Calculated properties

PET-MAD-S 1.6+D3(BJ) (machine-learned potential) run on BrClFGeH3 (Pnma) finished: formation energy = -0.4 eV per atom
HSE06 run on MnN2Se2 (C2/m), spins up-up-down finished: magnetic moment = 0.2 μB per atom
HSE06 run on HfS3SnTe (P3m1) (remark: doubtful: it includes the strain energy of another functional's geometry) finished: formation energy = -0.9 eV per atom
HSE06 run on Cd2Se5Zn3 (I-4m2), +1.2% biaxial strain in the (001) plane finished: strain normal to the (001) plane = -1.484 %
WC run on LuNiPt2 (P4/mmm) finished: density of states within about 0.2 eV of the Fermi level = 0.771 states/eV per atom, mean Fermi velocity = 3.032 10⁵ m/s, spin polarisation near the Fermi level = -37.51 %, largest spin moment on one atom = 0.365 μB
HSE06 run on MnGa2Al6 (P-62c) (remark: doubtful: it includes the strain energy of another functional's geometry) finished: energy relative to the P-62m order with 0% unlike pairs = 94.25 meV/atom
HSE06 run on BaBr6LaNa (P3), +1% biaxial strain in the (0001) plane, other dimensions held finished: computed band gap = 5.2 eV
PBEsol run on BFe2Ni (I-4), +4.5% uniaxial strain along [100], other dimensions held finished: magnetic moment = 1.0 μB per atom
optB86b-vdW+SOC run on CoFe (R-3m) finished: density of states within about 0.2 eV of the Fermi level = 1.362 states/eV per atom, largest spin moment on one atom = 2.289 μB, largest orbital moment on one atom, in size = 0.080 μB; vs measured: Fe0.5Co0.5 (alloy): ordered moment = 2.9 μB (for Fe, neutron diffraction)
AM05 run on Al5Ni2Ru3 (P2/m), +0.75% biaxial strain in the (001) plane finished: density of states within about 0.2 eV of the Fermi level = 0.249 states/eV per atom
MACE-MPA-0+D3(BJ) (machine-learned potential) run on Ga4S3Se (C2/m), C2/m order with 50% unlike pairs finished: bulk modulus = 37 GPa
HSE12 run on La6Bi3PSe2 (C2/m) finished: volume = 32 Å³ per atom
HSE06 run on chalcopyrite zinc germanium arsenide (I-42d), +3% biaxial strain in the (100) plane finished: lattice constant c = 11.54 Å, density = 5.096 g/cm³, mean distance to the nearest neighbour = 2.472 Å, shortest distance from As to its first shell of neighbours = 2.461 Å, longest distance from As to its first shell of neighbours = 2.497 Å, strain normal to the (100) plane = -2.688 %; vs measured: unstrained ZnGeAs2 (chalcopyrite, I-42d): a = 5.67, c = 11.14 Å, density = 5.32 g/cm³
HSE06 run on tetragonal copper nitroprusside (C5CuFeN6O), -0.8% biaxial strain in the (110) plane finished: largest spin moment on one atom = 0.770 μB, energy relative to the unstrained cell = 0.977 meV/atom, mean in-plane stress, positive in tension = -0.757 GPa
PBEsol run on Ge4Rh6Y (P-6m2) finished: volume = 15 Å³ per atom
SevenNet-0 (machine-learned potential) run on Ag2BaPSbSr (Imm2) finished: formation energy = -0.7 eV per atom
PBEsol run on Ag2Mg2Sr (I4/mmm), on the lattice of SrMg2Zn2 finished: density of states within about 0.2 eV of the Fermi level = 0.533 states/eV per atom
PBEsol+SOC run on AsGa4NP2 (P3m1) finished: density of states within about 0.2 eV of the Fermi level = 0.055 states/eV per atom
r2SCAN run on Co4CuPt5 (P4/mmm) finished: bulk modulus = 229 GPa
rigid-ion Morse (force field) run on Mg2O5Zn3 (Imm2) (remark: without LO-TO splitting) finished: highest zone-center phonon = 670 cm⁻¹
PBEsol run on Cu3Fe (Cmcm) finished: volume = 11 Å³ per atom
HSE06 run on 6H-ZnS (P63mc), +1.5% uniaxial strain along [11-20] finished: lattice constant a = 3.828 Å, lattice constant c = 18.73 Å, density = 4.042 g/cm³, mean distance to the nearest neighbour = 2.347 Å, shortest distance from S to its first shell of neighbours = 2.347 Å, longest distance from S to its first shell of neighbours = 2.356 Å; vs measured: unstrained ZnS (6H, P63mc): a = 3.82, c = 18.71 Å, density = 4.099 g/cm³
SevenNet-0 (machine-learned potential) run on Mn2FeAl2B2 (Cmmm) (remark: doubtful: it relaxed to a cell whose proportions differ from the given one's by over 8%; without LO-TO splitting) finished: highest zone-center phonon = 751 cm⁻¹
LDA+U run on Ca2MnS3 (P-3m1), on the lattice of Ca2MgS3 finished: electron effective mass = 0.41 electron masses
evGW0@r²SCAN run on beta-quartz germanium dioxide finished: computed band gap = 6.9 eV; vs measured: GeO2 (amorphous): optical gap = 5.63 eV
HSE06 run on tungsten carbide (P6_3/mmc) (remark: doubtful: it includes the strain energy of another functional's geometry) finished: formation energy = 0.1 eV per atom; vs measured: WC (P-6m2): formation enthalpy = -0.2075 eV/atom (298 K)
PBEsol run on SC16 GaAs (Pa-3), +2% uniaxial strain along [110] finished: computed band gap = 0.0 eV; vs measured: GaAs (phase not stated): band gap = 1.42 eV (approximate, undoped)
HSE06 run on MgSe2Zn (Pmc2_1) finished: computed band gap = 3.0 eV
PBEsol run on Ag4InLa (Cmmm) finished: formation energy = -0.3 eV per atom
r2SCAN run on BaCl3Rb (R-3) finished: computed smallest direct gap = 5.831 eV
r2SCAN run on IrSbSe (P21/c) finished: volume = 21 Å³ per atom
r2SCAN run on Ba3SrNb2O9 (P63/mmc), +1% biaxial strain in the (0001) plane finished: volume = 17 Å³ per atom; vs measured: unstrained Ba3SrNb2O9 (P63/mmc): volume = 16.33 Å³/atom (diffraction)